Computed values

Hf2NbRh6Zn3 (space group Immm, #71), -0.75% [010] uniaxial strain by DFT (PBEsol) -> volume 14.7 Å³ per atom
Ga4Al2AsP5 (space group Cm, #8) by DFT (PBEsol) -> volume 20.6 Å³ per atom
dolomite-type SrMgC2O6 by DFT-LDA -> volume 11.0 Å³ per atom
ordered Ga0.6In0.4Bi (space group I-4m2, #119) by vdW-DF2 -> volume 40.0 Å³ per atom
Be2CdS2Se (space group Cmc21, #36) by DFT (PBEsol) -> volume 17.8 Å³ per atom
Ta5WN6 (space group P-6, #174) by r2SCAN meta-GGA -> volume 11.3 Å³ per atom
TiTaNi2Al4 (space group Pmm2, #25) by HSE06 hybrid DFT -> volume 14.3 Å³ per atom
KCdP (space group P63/mmc) by DFT (PBEsol) -> volume 27.1 Å³ per atom
ordered Hf0.5Zr0.5SnSe4 (space group I-4m2, #119) by rev-vdW-DF2 -> volume 28.1 Å³ per atom
L10 PtMn, +0.8% [001] uniaxial strain by DFT (PBEsol) -> volume 13.9 Å³ per atom [experiment: unstrained PtMn (P4/mmm): volume 14.66 Å³/atom (diffraction)]
HgZn2Se3 (space group Imm2, #44) by r2SCAN meta-GGA -> volume 24.7 Å³ per atom
Y8Si5C (space group I-4), +2.4% biaxial strain in the (001) plane by rMS-RPBEl -> volume 24.6 Å³ per atom
LiLuNiSn (space group F-43m) by SevenNet-l3i5 (machine-learned potential) -> volume 16.8 Å³ per atom
ordered SrSiAs0.5P1.5 (space group C2, #5) by HISS -> volume 23.4 Å³ per atom
AgTaWMo (space group Pm) by DFT (PBEsol) -> volume 16.3 Å³ per atom
EuAl2GaSi (space group I4mm, #107) by LDA+U -> volume 18.9 Å³ per atom
Ta3Ni (space group Pm-3n) by r2SCAN meta-GGA -> volume 16.2 Å³ per atom
TiWS2Te2 (space group P-6m2), +2% uniaxial strain along [11-20] by rVV10 -> volume 22.9 Å³ per atom
Ba2AuSb (space group Fm-3m), +1.5% biaxial strain in the (001) plane by TM -> volume 34.6 Å³ per atom
CoNiSi2 (space group Pmc21, #26) by r²SCAN-L -> volume 11.8 Å³ per atom
AuAsO4 (space group I-4) by r2SCAN meta-GGA -> volume 13.6 Å³ per atom
ordered GeS0.5Te0.5 (space group R3m, #160), pressure: 2 GPa by r²SCAN+rVV10 -> volume 22.6 Å³ per atom
ordered Sn0.5Ge0.25Si0.25 (space group P-4m2, #115), pressure: 4 GPa by r2SCAN meta-GGA -> volume 26.3 Å³ per atom
ordered Ga0.6Al0.4P0.4Sb0.6 (space group R3m, #160), (0001) biaxial strain, ε = +1% by HISS -> volume 25.3 Å³ per atom
ordered Cd0.25Zn0.75S (space group Amm2, #38) by r²SCAN+D3(BJ) -> volume 20.6 Å³ per atom
BaCa2Mg6Sb6 (space group P-31m) by PET-OMat-S (machine-learned potential) -> volume 30.4 Å³ per atom
CsCdP (space group P4/nmm, #129) by DFT (PBEsol) -> volume 28.6 Å³ per atom
TiW2MoSi8 (space group Cmmm, #65) by HSE06 hybrid DFT -> volume 13.4 Å³ per atom
SnSi2Ge3 (space group Cm, #8) by PET-OMAD-S (machine-learned potential) -> volume 23.4 Å³ per atom
ordered InP0.25As0.25Sb0.5 (space group R3m, #160), pressure: 1.5 GPa by MACE-MPA-0+D3(BJ) (machine-learned potential) -> volume 30.0 Å³ per atom
ScBiSb2Te6 (space group R3m, #160) by SCAN+rVV10 -> volume 32.3 Å³ per atom
Nb4TiN5 (space group Amm2) by DFT (PBEsol) -> volume 10.4 Å³ per atom